CaSn2 (P-3m1)
functional: r²SCAN
bulk modulus: 41 GPa

Au2SnSb2 (R-3m)
functional: GGA-PBEsol
volume: 23.5 Å³ per atom

cubic HfFe5 (F-43m)
functional: r²SCAN
remark: without LO-TO splitting
top optical phonon: 409 cm⁻¹

tetragonal BaCa2LaAu (P4/mmm)
functional: GGA-PBEsol
volume: 39.7 Å³ per atom

trigonal V2MoS5Te (P3m1)
functional: PBEsol+SOC
density of states within about 0.2 eV of the Fermi level: 0.478 states/eV per atom
largest spin moment on one atom: 0.690 μB
largest orbital moment on one atom, in size: 0.011 μB

monoclinic TiAl6 (C2/m)
functional: HSE
calculated band gap: 0.00 eV

tetragonal Ag2ZnF4 (I-4)
functional: HISS+SOC
bulk modulus: 26 GPa

In3P2Sb (Cm)
functional: GGA-PBEsol
bulk modulus: 56 GPa

rhombohedral Cd2STe (R-3m), pressurized to 2 GPa
functional: r2SCAN+rVV10
lattice constant a: 4.011 Å
lattice constant c: 19.86 Å
density: 6.922 g/cm³
mean distance to the nearest neighbour: 2.799 Å
mean distance from the Cd site to its 6 nearest neighbours: 2.850 Å

Ag2In (Immm)
functional: r²SCAN
remark: doubtful
mean Fermi velocity: 12.42 10⁵ m/s

monoclinic Cu2Ga2Se3S (C2), pressurized to 3 GPa
functional: GGA-PBEsol
lowest optical phonon at the zone centre (negative if imaginary): 60.35 cm⁻¹

orthorhombic Rb2Li2ZrTe4 (C222)
functional: WC
mean electron mass: 0.96 electron masses

rhombohedral Sr2Au3Ge (R-3m), (0001) plane strained biaxially by +1.5%
functional: r²SCAN
strain normal to the (0001) plane: -1.311 %

ZrVSb (I4/mmm)
functional: r²SCAN
lowest optical phonon at the zone centre (negative if imaginary): 93.96 cm⁻¹

orthorhombic TaNbMo8 (Cmmm), under biaxial strain of +2% in the (001) plane, other dimensions fixed
functional: r²SCAN
remark: without LO-TO splitting
top optical phonon: 254 cm⁻¹

B2 NiAl (Pm-3m), under uniaxial strain of +1% in the [110] direction
functional: DFT-LDA
volume: 11.5 Å³ per atom
experiment: unstrained NiAl (Pm-3m): volume = 11.96 Å³/atom (diffraction)